With SevenNet-0 (machine-learned potential), we obtain for Rb2PdPtO4 (#38) (+2.4% biaxial strain in (100), no Poisson relaxation) a strain energy of 4.397 meV per atom and an average in-plane stress (tensile positive) of 1.202 GPa.

Calculations on MgSc3O (#63) with SevenNet-0 (machine-learned potential) (remark: doubtful: it relaxed to a cell whose proportions differ from the given one's by over 8%) yield an E_form of -1.28 eV per atom.

With DFT (PBEsol), we obtain for Co2NiCu5 (#12) an E_form of 0.15 eV per atom.

Calculations on LuGaCl6 (#5) with DFT (PBEsol) (remark: doubtful: it includes the strain energy of another functional's geometry) yield an E_form of -1.76 eV per atom.

With PET-OMat-S (machine-learned potential), we obtain for MoB (#141) a bulk elastic modulus of 295 GPa. In experiments on it, the bulk modulus is 311 GPa (powder, angle-dispersive X-ray diffraction in a diamond anvil cell).

Calculations on Ba3MnSb2O6 (#164) (pressure: 9 GPa) with DFT-LDA yield a net magnetic moment μ of 0.36 μB/atom.

Calculations on Ti2MoWAg6Al6 (#69) (ε = +2.4% along [010], all other strain components zero) with EAM (force field) yield a strain energy of 3.281 meV per atom and a uniaxial tensile stress (negative in compression) of 2.416 GPa.

With PET-OMat-S (machine-learned potential), we obtain for Hf3Zr3PdSb2 (#189) (remark: without LO-TO splitting) a highest phonon wavenumber at q = 0 (without LO–TO splitting) of 194 cm-1.

With DFT-LDA, we obtain for ordered GaTe0.5Se0.5 (#164) (P-3m1 configuration, 17% heteroatomic pairs) a ΔE relative to the P63mc configuration of -0.036 meV per atom.

With r²SCAN+D3(BJ), we obtain for CClN (#44) an E_form of 0.31 eV per atom.

With BEEF-vdW, we obtain for Zn3HfRh8 (P3m1) a theoretical VBM–CBM gap of 0.00 eV.

Calculations on MnS2 (#164) (ε_biax = +3.6% in the (0001) plane) with HSE12s yield a theoretical VBM–CBM gap of 0.00 eV. Measurements on unstrained MnS2 (Pa-3) find a band gap of 2.0 eV (approximate value quoted from Zhou et al.).

With HSE06 hybrid DFT, we obtain for β-SnS (Cmcm) (+0.8% uniaxial strain along [010]) an absorption edge at α = 10 μm⁻¹ of 1.756 eV, an optical reflectance for 589 nm light of 46.04 %, a refractive index at a wavelength of 589 nm of 4.936, an extinction coefficient κ (λ = 589 nm) of 1.164, a refractive index at a wavelength of 193 nm of 1.425 and an extinction coefficient κ (λ = 193 nm) of 2.046. When unstrained SnS (orthorhombic) is measured, the refractive index is 3.6 (single crystal, infrared, extrapolated to zero wavelength, excluding lattice and free-carrier parts, infrared reflection).

With rMS-RPBEl, we obtain for TiB3 (R-3m) a density of states within about 0.2 eV of the Fermi energy of 0.281 states/eV per atom.

With SevenNet-0 (machine-learned potential), we obtain for TaRhCoHg (#119) (remark: doubtful: it relaxed to a cell whose proportions differ from the given one's by over 8%) a bulk elastic modulus of 206 GPa.

With r2SCAN meta-GGA, we obtain for NaAlTe2 (I-42d) a theoretical VBM–CBM gap of 2.86 eV.

Calculations on Li2CaGeSe4 (#121) (constrained to the Li2PbGeSe4 lattice) with HSE06 hybrid DFT yield a theoretical smallest valence-to-conduction band gap at the same k-point of 2.239 eV.

With HSE06 hybrid DFT, we obtain for MgHg2Zn2Te5 (F222) a theoretical VBM–CBM gap of 1.12 eV.

With Stillinger-Weber (force field), we obtain for Cd2ZnSe3 (#156) (constrained to the Cd2ZnS3 lattice) a Voigt–Reuss–Hill shear modulus of 34.98 GPa, a Young's modulus (Voigt–Reuss–Hill average) of 92.08 GPa, an elastic stiffness c11 of 121.9 GPa, an elastic stiffness c12 of 55.34 GPa, an elastic stiffness c13 of 62.59 GPa and an elastic stiffness c33 of 153.1 GPa.

With HSE06 hybrid DFT, we obtain for SnMoSe4 (C2/m) a density of states within about 0.2 eV of the Fermi energy of 0.433 states/eV per atom.

With DFT (PBEsol), we obtain for VCo6Ge (#123) (-1.5% biaxial strain in (001), no Poisson relaxation) an average distance from each atom to its closest neighbor of 2.433 Å, a shortest Co–neighbor distance in the first coordination shell of 2.427 Å and a distance from Co to its farthest first-shell neighbor of 2.474 Å.

Calculations on GaBAs2 (#39) with rev-vdW-DF2 yield an average volume per atom of 21.9 A^3/atom.

Calculations on Hf2ZrTi3Ge2Si (#38) (constrained to the ZrNb2Ti3Ge2Si lattice) with r2SCAN meta-GGA yield an optical reflectance for 589 nm light of 54.77 %, a refractive index at a wavelength of 589 nm of 2.876, an extinction coefficient κ (λ = 589 nm) of 3.227, a refractive index at a wavelength of 193 nm of 2.345 and an extinction coefficient κ (λ = 193 nm) of 1.864.

Calculations on ZnAs2F12 (#2) (pressure: 1.5 GPa) with r²SCAN+D3(BJ) yield a length of lattice vector a of 4.740 Å, a unit-cell edge length b of 5.161 Å, a length of lattice vector c of 8.175 Å, a density of 4.347 g/cm^3, an average distance from each atom to its closest neighbor of 1.761 Å and a shortest F–neighbor distance in the first coordination shell of 1.690 Å.

With rVV10, we obtain for Fe7Pd (#47) an E_form of 0.07 eV per atom.

Calculations on MnRu2PdCo2 (#99) with DFT (PBEsol) (remark: not the ground state) yield a density of states within about 0.2 eV of the Fermi energy of 1.350 states/eV per atom, a spin polarization near EF of -4.89 %, a largest on-site spin moment of 2.743 μB, a magnetocrystalline anisotropy energy (positive for an easy axis) of -0.010 meV per atom, a magneto-crystalline anisotropy energy (MAE) per volume (positive values favour an easy axis) of -0.125 MJ/m³ and an orbital part of the moment on the most strongly magnetic element of 0.017 μB.

Calculations on ordered ZnS0.8Te0.2 (#82) with r2SCAN meta-GGA yield a theoretical smallest valence-to-conduction band gap at the same k-point of 2.380 eV.

Calculations on Cu4Zn2SiGeSe6Te2 (#6) with B1WC yield a theoretical VBM–CBM gap of 0.87 eV.

With r2SCAN meta-GGA, we obtain for rock-salt CdO (ε_biax = +0.8% in the (001) plane) a theoretical VBM–CBM gap of 0.00 eV. When unstrained CdO (Fm-3m) is measured, the optical gap is 2.3 eV.

Calculations on Sc4Fe2O (I4/mmm) with DFT (PBEsol) yield a net magnetic moment μ of 0.22 μB/atom.

With PBEsol+DMFT, we obtain for SrPdFeAs2 (F222) (+0.8% uniaxial strain along [001]) a largest paramagnetic-state d-shell local moment at long times of 1.959 μB and a maximum instantaneous local moment of a d shell of 2.399 μB.

With DFT (PBEsol), we obtain for AgHg2GaTe4 (#82) a lowest zone-centre optic mode frequency (negative when imaginary) of 24.17 cm-1.